Simulation summary

HSE06 predicts that tetragonal FeRh2In3 in P4/mmm (remark: not the ground state) has a theoretical band gap of 0.0 eV.

HSE06 gives orthorhombic NbSi3C4 in Amm2 (at p = 6 GPa) a theoretical band gap of 0.0 eV.

PBEsol+DMFT predicts that monoclinic OsAg2CuO4 in P2/m has a theoretical band gap of 0.0 eV.

DSH gives CaMnWO6 in P312 a theoretical band gap of 4.4 eV.

PBEsol gives vacancy-ordered double perovskite rubidium hexachlorostannate (fixed Cs2SnCl6 cell) a theoretical band gap of 2.6 eV. In experiments on unstrained Rb2SnCl6 (Fm-3m), the optical gap is 4.42 eV (powder, diffuse reflectance).

PBEsol+DMFT predicts that Fe2Pt2PdNi2 in C2/m (+0.5% uniaxial strain along [001]) has a theoretical band gap of 0.0 eV.

HSE06 gives Ga2Al2NAs3 in P-4m2 (+0.75% biaxial strain in the (001) plane) a theoretical band gap of 1.2 eV.

r2SCAN+rVV10 predicts that H8Ni3P2O12 in P21/c has a theoretical band gap of 3.0 eV.

HSE06 gives monoclinic Ti3VAu2 in Cm a theoretical band gap of 0.0 eV.

HSE06 predicts that monoclinic SrAuBiSe3 in P2_1/m has a theoretical band gap of 0.0 eV.

evGW0@r2SCAN predicts that rhombohedral potassium hexachlorocadmate in R-3c (+1.5% equibiaxial strain in (0001)) has a theoretical band gap of 7.2 eV.

AM05 predicts that tetragonal Sc2CrCu9 in P4/mmm has a theoretical band gap of 0.0 eV.

PBEsol+SOC gives rhombohedral KDyO2 in R-3m a theoretical band gap of 0.0 eV.

DD-r2SCANH gives cubic barium aluminum tantalate in Fm-3m a theoretical band gap of 6.0 eV.

optB88-vdW gives monoclinic In3Ga4P6As in Cm a theoretical band gap of 0.9 eV.

HSE06 predicts that zinc-blende beryllium selenide (-1% equibiaxial strain in (111)) has a theoretical band gap of 3.4 eV. Experimentally, unstrained BeSe (F-43m) has a band gap of 4.2 eV.